Simulation summary

S1 Sc1 (P6₃/mmc); PBE; formation energy from the elements: -1.85 eV/atom; vs observed: S1 Sc1 (Fm-3m): formation enthalpy -413 kJ/mol, or -2.14 eV/atom (powder, 298 K, mass-loss Knudsen effusion)